First-principles data

Q: What does PBEsol give for the (111) surface of W in Im-3m (14.6 Å film)?
A: The mean NN distance is 2.631 Å, the extent of the slab's atomic coordinates along the surface normal is 13.12 Å and the shortest interatomic distance is 2.483 Å.

Q: What does MACE-MPA-0 (machine-learned potential) give for O substituting for N in GaAl3N4 in P-43m (1 in 16)?
A: The substitution energy is -2.19 eV.

Task: estimate the SevenNet-l3i5 (machine-learned potential) result for BaMoAsPO8 in Cm.
Answer: mean atomic volume 15.5 A^3/atom

Measurements on the (110) surface of GaP (F-43m) find an ionisation energy of 6.01 eV ((110) face).
Q: What does PBEsol give for a (110) slab of cubic GaP (3.9 Å thick)?
A: The IP is 5.48 eV.

Q: What does HSE06@PBE give for AlInO3 in R3c?
A: The calculated minimum direct band gap is 4.036 eV.

Q: What does MACE-MPA-0+D3(BJ) (machine-learned potential) give for a (11-20) slab of YScInN3 in P3m1 (5.0 Å thick)?
A: The specific surface energy is 2.40 J m⁻².

When GeS (orthorhombic (GeS-type, Pnma)) is measured, the ionisation energy is 5.7 eV (photoemission).
Q: What does HSE06 give for a (11-20) slab of GeS in R3m (22.6 Å thick)?
A: The IP is 4.84 eV.

Q: What does LDA give for a (110) slab of Li2ZnGe in F-43m (10.8 Å thick)?
A: The electronic DOS in a window of about ±0.2 eV centered on the Fermi energy is 0.144 states/eV per atom.

Task: estimate the HSE06@PBE result for a two-dimensional crystal of Ge4S2SeTe in Pm (2 monolayers).
Answer: calculated minimum direct band gap 0.685 eV

Task: estimate the PBEsol result for palladium-site cobalt in ThCr2Si2-type BaPd2As2 (1 of 10 replaced).
Answer: substitution energy 0.79 eV

Task: estimate the r2SCAN+rVV10 result for a sheet of MgPbO2 in P4mm (1 layer) (remark: doubtful).
Answer: IP 4.91 eV

Task: estimate the PBE+D3(BJ) result for a neutral vacancy on the selenium sublattice (site 4 of 4) in HfSSe in Pm (24 atoms/cell) (remark: doubtful: the moment doesn't fit the electron count, so bands are partly filled on this k-mesh).
Answer: total spin magnetic moment of the cell 1.566 μB and largest single-site spin moment (m_max) 0.232 μB

Q: What does r2SCAN+rVV10 give for a (11-20) slab of GaAl3AsSb3 in R3m (10.8 Å thick) (remark: doubtful: it includes the strain energy of another functional's geometry)?
A: The specific surface energy is 0.72 J m⁻².

Q: What does HSE06+D3(BJ) give for Cd2Zn2S3Te in P3m1?
A: The calculated width of the largest electronic gap close to EF is 0.335 eV and the calculated HOMO-LUMO energy gap ΔEHL is 0.335 eV.

Task: estimate the PBE result for a (110) slab of SnGeSSe in Pmc21 (11.7 Å thick).
Answer: IP 4.75 eV

Q: What does PBEsol give for a (11-20) slab of hexagonal CsMgCl3 in P63/mmc (11.2 Å thick) (remark: doubtful: it includes the strain energy of another functional's geometry)?
A: The specific surface energy is 0.20 J m⁻².

Task: estimate the rev-vdW-DF2 result for a sheet of HfZrO4 in C2/m (1 layer).
Answer: IP 8.17 eV

Q: What does PET-OMat-S (machine-learned potential) give for a neutral vacancy on the carbon sublattice (site 4 of 5) in TiHf3NbC5 in Cm (30-atom cell, chemical potentials of the pure elements)?
A: The E_form is 1.03 eV.

Q: What does PBEsol give for a (010) slab of In2Ga2AlP5 in Cm (4.0 Å thick)?
A: The calculated minimum direct band gap is 1.957 eV.

Q: What does PBE give for SnCSi6 in P-42m?
A: The cell length a is 5.378 Å and the c-axis lattice parameter is 5.254 Å.

Q: What does PBE give for a neutral Na vacancy in KNaSbNbO6 in F-43m (40-atom cell, from the pure elements)?
A: The E_form is 3.90 eV.

Q: What does HSE06 give for a film, in (001) orientation, of NaAsF6 (thickness t ≈ 8 Å (ordered-cell indices), Br substitution at the outermost F sites)?
A: The calculated VBM–CBM gap is 4.50 eV.

Q: What does PBEsol give for R8 Ge?
A: The cell length a is 9.860 Å and the c-axis lattice parameter is 5.867 Å.

Task: estimate the PBE result for the (10-10) surface of wurtzite InSb in P63mc (4.0 Å film).
Answer: mean NN distance 2.842 Å, extent of the slab's atomic coordinates along the surface normal 2.272 Å and shortest interatomic distance 2.842 Å

Task: estimate the PW91 result for a film, in (001) orientation, of CoPt (approximately 9 Å in thickness, {10-10}-oriented with respect to the parent hexagonal axes).
Answer: net magnetic moment μ 1.20 μ_B/atom

Q: What does PBEsol give for thorium-site hafnium in ThTiB4 in Cmmm (1 of 4 replaced)?
A: The electronic DOS in a window of about ±0.4 eV centered on the Fermi energy is 0.298 states/eV per atom.

Task: estimate the vdW-DF result for a (100) slab of Ag2CuSn in Pmn21 (4.6 Å thick).
Answer: WF 4.33 eV

As measured, Mn2Sb (P4/nmm) has a volume of 18.17 Å³/atom (diffraction).
Task: estimate the PBEsol result for Mn2Sb in P4/nmm (remark: not the ground state).
Answer: mean atomic volume 15.5 A^3/atom

Task: estimate the r2SCAN+rVV10 result for Li6VPO8 in Pm (remark: doubtful: it includes the strain energy of another functional's geometry).
Answer: formation enthalpy -2.62 eV per atom

Task: estimate the PBEsol result for a film, in (001) orientation, of PtAs2 (slab thickness of about 11 Å).
Answer: WF 4.67 eV

Task: estimate the r2SCAN result for a two-dimensional crystal of Nb2SeTe3 (remark: doubtful).
Answer: WF 5.20 eV

Q: What does LAK give for Te substituting for As in Al2PAs in R3m (1 in 7)?
A: The calculated width of the largest electronic gap close to EF is 2.121 eV and the calculated HOMO-LUMO energy gap ΔEHL is 0.000 eV.